DFT results

Formula; Symmetry; System; Functional; Result; measured
Ti₂RuAl₃; P3m1; -; vdW-DF-C09; near-Fermi-level density of states (DOS, window half-width ≈ 0.2 eV) 0.953 states/eV per atom; -
RbNaZnS₂; C2/c; -; r2SCAN; "volumetric mass density 3.112 g/cc; average nearest-neighbor distance 2.626 Å; length of lattice vector a 8.076 Å; b-axis lattice constant 11.72 Å; lattice constant c 6.422 Å; interaxial angle β in the conventional cell 123.4 degrees"; -
ordered Mg₀.₅Hg₀.₂₅Zn₀.₂₅Te; P4̄m2; -; r2SCAN; electron effective mass 0.14 m_0; -
MnNi₃Ga₂; P3̄m1; -; LDA (VWN); calculated band gap Eg 0.00 eV; -
ordered In₀.₇₅Al₀.₂₅P₀.₇₅Sb₀.₂₅; R3m; -; HSE06; calculated lowest direct bandgap 1.001 eV; -
ScRhPd₂; P4/mmm; -; PBEsol; Debye temperature from elastic wave velocities 375.6 K; -
Al₂WO₆; P3̄1m; -; AM05; calculated band gap Eg 2.43 eV; -
AuCuGa2O4; P-6m2; at 4 GPa; r2SCANh; calculated lowest direct bandgap 3.109 eV; -
Mg₄GeSe₅; I4/m; -; HSE06; bulk modulus B0 66 GPa; -
Au₂AgPdIn₂; P4̄m2; -; r2SCAN; formation energy from the elements -0.17 eV atom⁻¹; -
ordered Mg₀.₂₅Cd₀.₇₅Te₀.₂₅S₀.₇₅; Cm; -; PET-MAD-S 1.6 (machine-learned potential); bulk modulus B0 53 GPa; -
Sc₂O₃; R3̄; -; r2SCAN; "elastic stiffness coefficient c33 211.1 GPa; elastic stiffness coefficient c44 70.53 GPa; ν (Hill average) 0.261; longitudinal acoustic velocity (polycrystalline average) 8.518 km/s; polycrystalline shear wave velocity 4.845 km/s; Debye temperature from elastic wave velocities 692.6 K"; Sc2O3 (Ia-3): Poisson's ratio = 0.288 (polycrystal, 99.8% dense, ultrasonic pulse-echo), longitudinal speed of sound = 8.803 km/s (polycrystal, 99.8% dense, ultrasonic pulse-echo), transverse speed of sound = 4.8 km/s (at room temperature, by ultrasonic pulse-echo, on a polycrystal)
MgAs₂O₆; P3̄1m; -; r2SCAN; cell volume per atom 10.0 A^3/atom; -
ScSeO₃Cl; P2₁/m; -; SevenNet-l3i5 (machine-learned potential); formation energy from the elements -1.89 eV atom⁻¹; -
ordered W₀.₇₅Mo₀.₂₅SO; Pm; -; PET-OMAD-S+D3(BJ) (machine-learned potential); bulk modulus B0 71 GPa; -
SnSi₄Ge₂C; Cm; -1.5% biaxial strain parallel to (001); GFN1-xTB (tight binding); "total energy per atom referenced to zero strain 3.702 meV/atom; average of the two in-plane principal stresses (tension taken as positive) -1.516 GPa"; -